{"compound": "orthorhombic TiGeSi (110)", "space_group": "F222", "system": "6.4 Å thick", "method": "PBE", "work function Φ [eV]": 4.62}
{"compound": "Sn2PtS4Se2", "system": "antimony-for-selenium substitution in a sheet, site fraction 1/6", "method": "PBE", "remark": "doubtful", "work function Φ [eV]": 5.77}
{"compound": "NbP", "space_group": "I41md", "system": "(110) surface, 8.2 Å film", "method": "vdW-DF-C09", "work function Φ [eV]": 3.95}
{"compound": "tetragonal TaSiAs (100)", "space_group": "P4/nmm", "system": "5.2 Å thick", "method": "PBE", "work function Φ [eV]": 4.46}
{"compound": "tetragonal WTiO4 (100)", "space_group": "I-4m2", "system": "7.8 Å thick", "method": "WC", "work function Φ [eV]": 3.79}
{"compound": "MoSSe", "system": "chlorine-for-selenium substitution in a sheet, doped with 25% chlorine", "method": "BLYP", "remark": "doubtful", "work function Φ [eV]": 3.84}
{"compound": "rhombohedral Fe2O3 (0001)", "space_group": "R-3c", "system": "4.4 Å thick", "method": "PBEsol", "remark": "doubtful", "work function Φ [eV]": 4.04, "measured": "Fe2O3 (α, R-3c): work function = 4.5 eV (single crystal, (0001) face, ion-bombarded surface)"}
{"compound": "orthorhombic FeSnAs (100)", "space_group": "Pmn21", "system": "6.0 Å thick", "method": "PBEsol", "remark": "doubtful", "work function Φ [eV]": 4.30}
{"compound": "monoclinic Co2GeSi (001)", "space_group": "P21", "system": "9.0 Å thick", "method": "PBE", "work function Φ [eV]": 4.50}
{"compound": "TiNbCN", "space_group": "R3m", "system": "(11-20) surface, 4.6 Å film", "method": "PBE", "work function Φ [eV]": 3.56}
{"compound": "NiSi", "system": "slab model of the (100) surface, ca. 10 Å thick", "method": "PBE", "work function Φ [eV]": 4.80}
{"compound": "AgIn", "space_group": "P-6m2", "system": "(11-20) surface, 9.5 Å film", "method": "LDA", "work function Φ [eV]": 4.12}
{"compound": "ZrSSe", "system": "phosphorus-for-sulfur substitution in a sheet, site fraction 1/12", "method": "PBEsol", "remark": "doubtful", "work function Φ [eV]": 6.02}
{"compound": "hexagonal WTiSi2 (010)", "space_group": "P-6m2", "system": "4.5 Å thick", "method": "PBE", "work function Φ [eV]": 3.79}
{"compound": "NbW2", "space_group": "P-3m1", "system": "(10-10) surface, 15.6 Å film", "method": "rVV10", "work function Φ [eV]": 4.47}
{"compound": "Ag", "system": "slab model of the (0001) surface, approximately 7 Å thick, with In on the outermost Ag sites", "method": "LDA", "work function Φ [eV]": 3.96}
{"compound": "PdNiSi2", "system": "slab model of the (010) surface, around 11 Å in thickness, indices relative to the ordered structure's axes, outermost Si exchanged for Sn", "method": "RPBE", "work function Φ [eV]": 4.09}
{"compound": "orthorhombic PdNiGaAs (010)", "space_group": "Pmn21", "system": "11.3 Å thick", "method": "PBEsol", "work function Φ [eV]": 4.85}
{"compound": "Al", "system": "slab model of the (111) surface, approximately 12 Å thick, with Sb on the outermost Al sites", "method": "r2SCAN", "work function Φ [eV]": 4.09}
{"compound": "HfZrN2", "space_group": "Pmmn", "system": "(100) surface, 7.9 Å film", "method": "PBE", "work function Φ [eV]": 3.73}
{"compound": "tetragonal HfTaNbC3 (110)", "space_group": "I4mm", "system": "6.8 Å thick", "method": "rSCAN", "work function Φ [eV]": 3.42}
{"compound": "trigonal YMoSe3", "space_group": "P3m1", "system": "isolated sheet, 1L nanosheet", "method": "LDA", "remark": "doubtful", "work function Φ [eV]": 6.11}
{"compound": "fluorite-type PtAl2 (111)", "system": "13.6 Å thick", "method": "PBE", "work function Φ [eV]": 4.20}
{"compound": "monoclinic La2PtAuAl6 (010)", "space_group": "Cm", "system": "8.7 Å thick", "method": "PBEsol", "work function Φ [eV]": 4.03}
{"compound": "L10 NiFe (110)", "system": "14.0 Å thick", "method": "PBEsol", "work function Φ [eV]": 4.73}
{"compound": "tetragonal Ta2NbRu3 (110)", "space_group": "P4/mmm", "system": "8.6 Å thick", "method": "PBEsol", "work function Φ [eV]": 4.63}
{"compound": "Mn2CuSn", "space_group": "Ama2", "system": "(100) surface, 8.6 Å film", "method": "PBEsol", "work function Φ [eV]": 4.48}
{"compound": "ZrTiSe2Te2", "system": "neutral Se vacancy (next to 1 Ti and 2 Zr) in a sheet, 36-atom cell", "method": "r2SCAN", "remark": "doubtful", "work function Φ [eV]": 4.98}
{"compound": "hexagonal NbSe2", "space_group": "P63/mmc", "system": "isolated sheet, 3-layer stack", "method": "PBE", "work function Φ [eV]": 5.05}
{"compound": "TaS2", "system": "isolated sheet", "method": "PBEsol", "work function Φ [eV]": 5.94}
{"compound": "tetragonal FeTe", "system": "isolated sheet, 2-layer stack", "method": "r2SCAN+rVV10", "work function Φ [eV]": 4.81, "measured": "FeTe (P4/nmm): work function = 4.43 eV (film, 10 layers, (001) face, UPS)"}
{"compound": "tetragonal IrPt3 (110)", "space_group": "P4/mmm", "system": "5.9 Å thick", "method": "optB88-vdW", "work function Φ [eV]": 5.89}